DFT results

1. triclinic SnC2N2S2 (P-1, No. 2): DD-r²SCANH calculated direct gap Eg,dir 3.833 eV [measured: optical gap 3.37 eV (powder, diffuse reflectance)]
2. SeO3 (Cmcm), at 4 GPa: DFT-LDA calculated direct gap Eg,dir 1.885 eV
3. paraelectric lithium tantalate, +4.5% shear strain between [0001] and [1-100]: mTASK calculated direct gap Eg,dir 4.425 eV [measured: unstrained LiTaO3 (R3c): smallest direct gap 4.9 eV (298 K)]
4. tetragonal Cs2InF5 (P4/mmm, No. 123), +1.5% biaxial strain in the (001) plane: DFT-LDA calculated direct gap Eg,dir 4.909 eV